Simulation summary

When Ag₂MgSiS₄ (I4̄2m) is calculated with r²SCAN, the formation energy from the elements is -0.76 eV atom⁻¹.
We ran r2SCAN0 on Cd₃BeTe₄ (P4̄3m) and found that its total magnetic moment per atom is 0.00 μB/atom.
We ran r2SCAN+rVV10 on Pm₆HgSe₄ (Cmcm) and found that its formation energy from the elements is -1.67 eV atom⁻¹.
When Ga2AlTe3 (C2/m) is calculated with r²SCAN, the optical dielectric constant calculated with r2SCAN is 7.36.
We ran r²SCAN on HfAu (P4/mmm) and found that its total magnetic moment per atom is 0.00 μB/atom.
When Sb4As3 (R-3m) is calculated with r2SCAN+rVV10, the G is 29 GPa and the elastic modulus (E) is 70 GPa.
Experiment gives Sb2Te3 (R-3m) a volume of 31.24 Å³/atom (diffraction). When Sb₂Te₃ (antimony(III) telluride) (R3̄m) is calculated with r2SCAN+rVV10, the mean atomic volume is 31.2 A^3/atom.
When the (112̄3) CdAl₄P₄Se surface (R3m) is calculated with r²SCAN (remark: may be polar), the specific surface energy is 0.95 J m-2.
We ran QSGW with the vertex on LiBeAs (P4/nmm) and found that its vertex-corrected QSGW band gap is 2.10 eV and its vertex-corrected QSGW direct band gap is 2.38 eV.
When Zr4NiSb (P4/mcc) (no spin) is calculated with r²SCAN, the D_calc is 7.25 g/cc, the cohesive energy (E_coh) is 5.42 eV atom⁻¹ and the density of states at the Fermi level is 0.774 per eV per atom.
We ran Boltzmann equation in the hybrid HSE06 on ScMoO4 (Pbcn) (remark: without scattering by spins, k-mesh untested) and found that its κ_L,max/κ_L,min at room temperature (HSE06, BTE) is 1.10, its lattice thermal conductivity along the least conductive direction at room temperature (BTE, HSE06) is 6.50 W/mK and its HSE06 lattice thermal conductivity κ_lat at room temperature, averaged over x, y and z is 6.9 W/mK.
When ZnBeTe₂ (P4̄m2) (temperature: 900, carriers: electrons, doping: 19) is calculated with r2SCAN's bands with HSE06's correction to the gap (with spin-orbit coupling), the calculated band-gap energy (incl. SOC) is 2.25 eV.
When AcAs (Fm3̄m) is calculated with HSE, the calculated band-gap energy is 0.44 eV.
We ran G₀W₀@r2SCAN on SrCa2Rh (Pnma) (start: r²SCAN) and found that its G0W0 quasiparticle lifetime of electrons 2 eV above the Fermi level is 3.9 fs, its inelastic mean free path of electrons at 2 eV from one-shot GW is 0.7 nm, its τ_h at 2 eV (G₀W₀) is 5.2 fs, its inelastic scattering length of holes at 2 eV in the G0W0 approximation is 0.4 nm and its inelastic mean free path of electrons at 5 eV from one-shot GW is 0.2 nm.
When the (1 1 1) Ca₃Zr₂O₇ surface (Cmcm) is calculated with r²SCAN (remark: perhaps lowered by a distortion), the specific surface energy is 1.15 J m-2.
When Y₄Ni₃Zn (Pmm2) is calculated with first-order quasi-harmonic phonons in HSE06 (with r2SCAN's k-mesh correction), the HSE06 equilibrium volume at room temperature with phonon contributions is 21.18 A^3/atom and the fraction of the positive contribution to thermal expansion canceled by modes with negative Grüneisen parameters at room temperature (HSE06) is 0.00 %.
When Fe₅Al₄Si (C2/m) is calculated with r²SCAN, the formation energy from the elements is -0.19 eV atom⁻¹.
When perovskite lanthanum lutetium oxide is calculated with HSEsol (remark: without LO-TO splitting), the highest optical phonon frequency at Γ is 647 1/cm.
We ran r²SCAN on the (0001) CaSiTeO₆ surface (P312) and found that its specific surface energy is 1.15 J m-2.
As measured, Ba3AlAs3 (Cmce) has a volume of 32.33 Å³/atom (200 K, diffraction). When Ba₃AlAs₃ (Cmce) is calculated with r2SCAN+rVV10, the mean atomic volume is 32.4 A^3/atom.
When Rb₂SiS₃ (C2/m) is calculated with HSE, the calculated smallest direct gap is 4.00 eV and the calculated band-gap energy (incl. SOC) is 3.90 eV.
When Ca₈Fe₃N₈ (C2/m) is calculated with r²SCAN, the ρ_0λ is 121.3 10⁻¹⁶ Ω m², the resistivity × electron MFP, best axis is 80.3 10⁻¹⁶ Ω m², the (ρλ)_max (worst axis) is 268.1 10⁻¹⁶ Ω m² and the degree of current spin polarization (negative when minority-spin dominated) is 100 %.
When Ag2InGaO4 (C2/m) (wavelength: 355, thickness: 2000, diameter: 80, bias: 5, gap: HSE06, bands: semilocal) is calculated with AMSET (on r2SCAN's bands), the electron mobility (μ_e) in the PD is 246.3 cm²/(V s) and the hole drift mobility in the photodiode is 23.9 cm²/(V s).
We ran Boltzmann equation in r2SCAN+rVV10, with Zn's mass set to 24.3 on zinc-blende ZnSe (F-43m) (temperature: 300, mass of: Zn, mass: 24.3) and found that its share of κ_lat due to interband phonon tunnelling at room temperature (r2SCAN, Boltzmann equation, mass substitution on one element) is 0.77 %, its Γ_4ph/Γ_total of heat-carrying phonons at room temperature (r2SCAN, BTE, mass of one element changed) is 18.6 %, its phonon MFP at 50% κ_L accumulation at room temperature from the r2SCAN BTE with the atomic mass of one element modified is 209.3 nm, its κ_ph,a (300 K, r2SCAN BTE, modified mass for one atomic species) is 34.21 W/mK, its phonon thermal conductivity along the b axis at room temperature from r²SCAN Boltzmann transport calculations with the mass of one atomic species modified is 34.21 W/mK and its lattice thermal conductivity along the c axis at room temperature (BTE, r2SCAN, one element's mass modified) is 34.21 W/mK.
We ran r²SCAN on Na3HgF7 (P1) (remark: the magnetic order is undecided) and found that its site magnetic moment (max.) is 0.55 μB, its saturation magnetic polarisation J_s is 0.00 T and its energy by which FM order is favored over the best competing order is -1 meV per magnetic atom.
When ordered Ge₀.₂₅Si₀.₇₅ (P4̄m2) (temperature: 300, mass of: Ge, mass: 28.1) is calculated with Boltzmann equation in r2SCAN, with Ge's mass set to 28.1, the Tr(κ_ph)/3 at room temperature from the phonon Boltzmann equation at the r2SCAN level, with one atomic species assigned a different mass is 140.53 W/mK, the r2SCAN Boltzmann-transport lattice thermal conductivity κ_l along the best-conducting direction at room temperature after mass substitution on one element is 142.81 W/mK, the κ_lat along the lowest-conductivity axis (T = 300 K, BTE, r²SCAN, mass of one atomic species changed) is 135.97 W/mK, the r2SCAN-BTE phonon thermal conductivity anisotropy factor (highest/lowest direction) at room temperature after changing the atomic mass of one element is 1.05, the isotopically pure average lattice thermal conductivity at room temperature (r2SCAN, BTE, one element's mass changed) is 152.94 W/mK and the mean phonon Γ/ω at room temperature (r2SCAN BTE, atomic mass of one species altered) is 0.30 %.
We ran r²SCAN on Np₂C₃ (neptunium sesquicarbide) (I4̄3d) and found that its B_0 is 115 GPa.
As measured, Sr2TiO4 (I4/mmm) has a thermal conductivity of 2.9 W/(m K) (film, 200 nm, along c, 295 K, time-domain thermoreflectance). When Ruddlesden-Popper strontium orthotitanate is calculated with Boltzmann equation in r2SCAN, the fraction of the phonon thermal conductivity carried by interband tunneling at room temperature (r2SCAN BTE) is 8.23 %, the ratio of κ_L in the most conductive direction to that in the least conductive at room temperature (Boltzmann transport, r²SCAN) is 1.30, the κ_lat along the lowest-conductivity axis (T = 300 K, BTE, r²SCAN) is 5.06 W/mK, the mean relative phonon linewidth at room temperature (BTE, r2SCAN) is 3.61 % and the orientationally averaged κ_lat at room temperature from r2SCAN is 6.07 W/mK.
When monticellite (calcium magnesium orthosilicate) (Pnma) (temperature: 300, mass of: Si, mass: 72.6) is calculated with Boltzmann equation in r2SCAN, with Si's mass set to 72.6, the Tr(κ_ph)/3 at room temperature from the phonon Boltzmann equation at the r2SCAN level, with one atomic species assigned a different mass is 6.26 W/mK, the r2SCAN Boltzmann-transport lattice thermal conductivity κ_l along the best-conducting direction at room temperature after mass substitution on one element is 7.05 W/mK, the κ_lat along the lowest-conductivity axis (T = 300 K, BTE, r²SCAN, mass of one atomic species changed) is 4.82 W/mK, the r2SCAN-BTE phonon thermal conductivity anisotropy factor (highest/lowest direction) at room temperature after changing the atomic mass of one element is 1.46, the isotopically pure average lattice thermal conductivity at room temperature (r2SCAN, BTE, one element's mass changed) is 6.32 W/mK and the mean phonon Γ/ω at room temperature (r2SCAN BTE, atomic mass of one species altered) is 1.75 %.
When the (1 1 0) Ba₂S surface (P4/nmm) is calculated with r²SCAN, the vacuum work function is 2.11 eV.
When Bi6NbO12 (R-3) is calculated with r2SCAN, intrinsic part, bands filled at 300 K, the σ_SH (r2SCAN, spin ∥ spin current) is 33 ħ/e S/cm and the r2SCAN SHC is 23 ħ/e S/cm.
We ran r²SCAN on GeV₂O₇ (Pa3̄) and found that its B_0 is 62 GPa.